Q: What does GGA-PBE give for cubic FeTcTa₂ (No. 225)?
A: The volume is 15 Å^3/atom.

Q: What does r2SCAN+U give for Cs2TiVF6 (P-3m1)?
A: The crystallographic density Dx is 4.18 g/cm3 and the decomposition energy (negative if stable) is 137 meV per atom.

Task: estimate the PET-OMat result for orthorhombic FeVB₃ (No. 63) (temperature: 800).
Answer: linear thermal expansivity α averaged over 300–800 K in MD with a foundation potential 10.0 10⁻⁶/K and max-to-min spread Δα of the unit-cell axial expansivities between 300 and 800 K in MD simulations using a universal potential 1.0 10⁻⁶/K

Task: estimate the r²SCAN result for SiHTe (R-3).
Answer: volume 31 Å^3/atom

Task: estimate the r2SCAN+rVV10 result for tetragonal BeNd₂Sb₄ (No. 115).
Answer: crystallographic density Dx 7.13 g/cm3, decomposition energy (negative if stable) -8 meV per atom and electronic DOS g(EF) 0.30 per eV per atom

Q: What does GGA-PBE give for monoclinic Ir₄B₅ (No. 12)?
A: The enthalpy of formation is -0.1 eV atom⁻¹.

Q: What does PBE+U give for rhombohedral VTiO₃ (No. 161)?
A: The total magnetic moment per atom is 0.0 μB/atom.

As measured, ZnSeO3·H2O (P21/c) has a density of 3.83 g/cm³ (monoclinic).
Task: estimate the r2SCAN+rVV10 result for ZnSeO3·H2O (P21/c).
Answer: crystallographic density Dx 4.09 g/cm3, decomposition energy (negative if stable) 6 meV per atom and E_coh 3.73 eV atom⁻¹

Task: estimate the r²SCAN result for hexagonal U₂Si (No. 191).
Answer: crystallographic density Dx 15.72 g/cm3, E_coh 5.29 eV atom⁻¹ and electronic DOS g(EF) 1.555 per eV per atom

Q: What does r²SCAN give for tetragonal Eu₂SrBN₃ (No. 123)?
A: The calculated band-gap energy is 0.0 eV.

In the lab, VSr2O4 (I4/mmm) shows a band gap of 0.2 eV (film, optical conductivity).
Q: What does PBEsol+DMFT on the frontier bands at 600 K, paramagnetic give for alpha-VSr₂O₄ (No. 139) (kelvin: 600)?
A: The band gap in the paramagnetic state (frontier-band DMFT) is 0.5 eV, the persistent local magnetic moment along one axis in the paramagnetic state (frontier-band DMFT) is 1 μB and the instantaneous on-site magnetic moment along a single axis from dynamical mean-field theory applied to the frontier bands is 1 μB.

Q: What does GGA-PBE give for cubic Hf₂Sc (No. 227)?
A: The enthalpy of formation is 0.3 eV atom⁻¹.

Task: estimate the r2SCAN+rVV10 result for tetragonal InAuTe₂ (No. 122).
Answer: volume 33 Å^3/atom

Q: What does LAK give for KMgAlP2 (I-4m2)?
A: The volume is 24 Å^3/atom.

Task: estimate the r²SCAN result for Li2NdGa (Fm-3m) (remark: 4f moments left out).
Answer: total magnetic moment per atom 0.0 μB/atom

Q: What does GGA-PBE give for cubic SnIr₂Gd (No. 225)?
A: The enthalpy of formation is -0.4 eV atom⁻¹.